lithium indium oxide (I41/amd, No. 141) (+2% strain applied along the [001] axis) was studied in LDA, where its elastic strain energy equals 0.600 meV atom⁻¹ and its longitudinal stress in uniaxial tension (+) or compression (−) equals 1.167 GPa.
Within r2SCAN, iron oxyfluoride (Pmn21, No. 31) (-3.6% biaxial strain in (001), no Poisson relaxation) is found to have a mean NN distance of 1.896 Å, a minimum first-shell distance around O of 1.819 Å and a first-shell O bond distance (max.) of 1.874 Å.
Cr1 Fe1 Ge1 (P63/mmc, No. 194) was studied in PBEsol, where its net magnetic moment μ equals 1.3 μ_B/atom.
Pb7 S4 Se4 Sn1 (Cmmm, No. 65) (-1.5% (100) biaxial strain) was studied in PBEsol, where its calculated E_gap equals 0.0 eV.
Within LDA, ZrCrMnOs (I-4m2) (on the lattice of ZrMoMnOs) (remark: doubtful) is found to have a net magnetic moment μ of 0.1 μ_B/atom.
SnSi4Ge5 (Cm) (-2% uniaxial strain along [001]) was studied in r2SCAN, where its V/N equals 22 Å³ per atom.
TaNbMo3 (R3m) (+3.6% uniaxial strain along [1-100]) was studied in PBE, where its average lateral strain equals -1.208 %.
K1 Nb1 O6 Sr1 Zr1 (P4/nmm, No. 129) was studied in HSE06@PBE, where its calculated min. direct gap equals 2.989 eV.
Within WC, tetragonal tungsten trioxide (P4/ncc, No. 130) (+3.6% biaxial strain in (001), no Poisson relaxation) (remark: doubtful) is found to have a conduction-band effective mass of 0.23 m_e. When unstrained WO3 (P21/c) is measured, the electron mass is 0.9 m_e (298 K, approximate value).
Within PBEsol, potassium tantalate (Pnma, No. 62) is found to have a ΔEf of -2.5 eV per atom. As measured, KTaO3 (perovskite, Pm-3m) has a formation enthalpy of -1408 kJ/mol (powder, calorimetry).
Ag2 Nb1 O6 Ta1 (R3, No. 146) (+0.8% (11-20) biaxial strain) was studied in LDA, where its calculated E_gap equals 1.8 eV.
Within PBE+D3(BJ), β-zirconium nitride chloride (under 4.5 GPa pressure) is found to have a lowest q = 0 optical phonon frequency ν_opt (minus sign if imaginary) of 133.9 cm⁻¹, a mean high-frequency relative permittivity of 6.022, a long-wavelength index of refraction (isotropic average) of 2.454 and a Δn (ne − no) of -0.388. In experiments on ZrNCl (R-3m) at ambient pressure, the electronic permittivity is 5 (in the basal plane, optical reflectivity).